Compound & Symmetry & System & Method & Remark & Result & lab value \\
\hline
MgCdZnHgS$_4$ & No. 82 & - & GGA-PBEsol & - & hole effective mass (harmonic mean over directions) 0.423 m_e; G$_{VRH}$ 20.48 GPa; Young's modulus (Voigt–Reuss–Hill average) 55.52 GPa; highest Γ-point phonon frequency of the simulation cell 351.3 cm-1; energy relative to the composition-weighted average of MgCdHg$_2$S$_4$ and MgCdZn$_2$S$_4$ in their I$\bar{4}$2m forms -3.977 meV per atom; Poisson's ratio (Voigt–Reuss–Hill average) 0.356 & - \\
SrMg$_2$PtIn & No. 107 & Ag at the In position (Ag$_{In}$), 1 in 5 & r2SCAN+SOC & doubtful: it includes the strain energy of another functional's geometry & substitution energy 0.33 eV & - \\
CsRbPtC2 & P3m1 & neutral Cs vacancy, 30-atom cell, from the pure elements & GGA-PBEsol & - & E$_{form}$ 1.87 eV & - \\
NaMg$_2$InSe$_4$ & No. 121 & (100) facet, 6.2 Å film & r²SCAN & - & surface energy σ 0.61 J/m^2 & - \\
SrCaNi4Sn2 & P-6m2 & In substituting for Sn, 1 in 8 & BEEF-vdW & - & density of states N(E) averaged over approximately E$_F$ ± 0.4 eV 0.661 states/eV per atom & - \\
NbC & No. 187 & - & HSE & - & K$_0$ 295 GPa & NbC (Fm-3m): bulk modulus 281 GPa (powder, synchrotron X-ray diffraction in a diamond anvil cell to 38 GPa) \\
AlPSiS & No. 156 & freestanding sheet, 3 layers & PET-OMat-S+D3(BJ) (machine-learned potential) & - & energy of cleavage 0.34 J/m^2 & - \\
La$_2$ScPd$_4$Sb$_3$ & No. 115 & Ag at the Pd position (Ag$_{Pd}$) (site 2 of 3), 6.25% Ag & GGA-PBEsol & - & density of states N(E) averaged over approximately E$_F$ ± 0.4 eV 0.512 states/eV per atom & - \\
Ru$_2$GeSi & No. 4 & (100) facet, 9.5 Å film & GGA-PBEsol & - & surface energy σ 2.07 J/m^2 & - \\
YPt2Cu & I4/mmm & (100) surface, 6.1 Å film & GGA-PBEsol & - & surface energy σ 1.71 J/m^2 & - \\
Y$_8$GaSe$_4$S$_3$ & No. 166 & I at the Se position (I$_{Se}$) (site 2 of 2), 25% I & HISS & - & density of states N(E) averaged over approximately E$_F$ ± 0.4 eV 0.265 states/eV per atom & - \\
BaLa4FeCu4O13 & P4/m & neutral O vacancy (next to 1 Cu and 1 Fe), 46-atom cell & HSE & doubtful & net spin magnetic moment per cell 10 μB; maximum local spin moment 4.139 μB & - \\